Computed values

Q: What does r²SCAN give for orthorhombic CeFe3Al2 (Cmmm)?
A: The density is 6.12 g/cm³, the energy above competing phases is 99 meV/atom, the cohesive energy is 4.38 eV/atom and the states at Fermi level is 0.87 per eV per atom.

Task: estimate the PBE result for Eu<sub>2</sub>Mn<sub>2</sub>S<sub>3</sub>I<sub>2</sub> (P-3m1).
Answer: formation energy -1.2 eV/atom

Task: estimate the r²SCAN result for Mg3Au (P213).
Answer: magnetic moment 0.0 μB/atom

Q: What does r²SCAN give for Pd<sub>2</sub>GaSn (Pmc2<sub>1</sub>)?
A: The formation energy is -0.5 eV/atom.

Q: What does r²SCAN give for perovskite YGaO3 (Pnma)?
A: The energy to sulfide it with H2S is -0.35 eV per H₂S.

Q: What does r²SCAN give for hollandite-type AgMn<sub>4</sub>O<sub>8</sub>?
A: The magnetic moment is 0.0 μB/atom.

Task: estimate the PBE result for W<sub>4</sub>GeTe (Pmma).
Answer: formation energy 0.2 eV/atom

Task: estimate the r2SCAN+U result for Sr<sub>2</sub>Fe<sub>2</sub>O<sub>5</sub> (P4/mmm).
Answer: computed least direct gap 1.86 eV
In experiments on Sr2Fe2O5 (Ima2), the band gap is 2.0 eV (film, optical transmission edge).

Task: estimate the r²SCAN result for Tl<sub>3</sub>Sb<sub>4</sub>O<sub>12</sub> (R-3).
Answer: volume 16 Å³/atom

Q: What does PBE give for BaSO<sub>3</sub> (barium sulphite) (P2<sub>1</sub>/m)?
A: The density is 4.25 g/cm³, the energy above competing phases is 52 meV/atom and the cohesive energy is 5.03 eV/atom.
In the lab, it shows a density of 4.44 g/cm³ (monoclinic, 298 K).

Task: estimate the r²SCAN result for TlB2F7 (R-3m).
Answer: electronic permittivity by r2SCAN 1.99

Q: What does r²SCAN give for Cs<sub>6</sub>Ni<sub>2</sub>O<sub>7</sub> (C2/m)?
A: The volume is 23 Å³/atom.

Q: What does r²SCAN give for EuIr<sub>2</sub>P<sub>2</sub> (P3<sub>2</sub>21)?
A: The magnetic moment is 0.0 μB/atom.

Task: estimate the r2SCAN+rVV10 result for TlCuCdTe<sub>2</sub> (I-4m2).
Answer: magnetic moment 0.0 μB/atom

Task: estimate the r²SCAN result for Li<sub>7</sub>AsF<sub>4</sub> (P4/mmm).
Answer: density 2.62 g/cm³, energy above competing phases 99 meV/atom and cohesive energy 3.74 eV/atom

Q: What does r²SCAN give for Ta<sub>3</sub>NbCoOs<sub>3</sub> (R-3m)?
A: The shear modulus is 63 GPa and the Young's modulus is 177 GPa.

Task: estimate the r²SCAN result for Sr2FeSbO6 (C2/m).
Answer: magnetic moment 0.0 μB/atom

Task: estimate the r²SCAN result for Sc<sub>7</sub>Zr<sub>6</sub>B<sub>16</sub> (R-3m) (remark: the magnetic order is undecided).
Answer: largest atomic moment 0.44 μB, magnetisation 0.09 T and size of the spin polarisation at Fermi level 8 %

Q: What does r2SCAN+U give for KPdCrF<sub>6</sub> (Pmmm)?
A: The magnetic moment is 0.0 μB/atom.

Q: What does r²SCAN give for LaAuSn (P-6m2)?
A: The density is 9.40 g/cm³, the energy above competing phases is 50 meV/atom, the cohesive energy is 4.44 eV/atom and the states at Fermi level is 0.74 per eV per atom.

Task: estimate the r2SCAN+U result for Ba<sub>2</sub>Ce<sub>2</sub>Th<sub>3</sub>O<sub>11</sub> (R-3m).
Answer: volume 16 Å³/atom

Q: What does r2SCAN+U+rVV10 give for monoclinic Mn4AsBr5 (C2/m)?
A: The density is 4.71 g/cm³ and the energy above competing phases is -34 meV/atom.

Q: What does r²SCAN give for SrCaBiH (P4/nmm)?
A: The volume is 26 Å³/atom.

Task: estimate the HSE06 result for HfTiN<sub>2</sub>Cl<sub>2</sub> (P2/m).
Answer: computed band gap 2.1 eV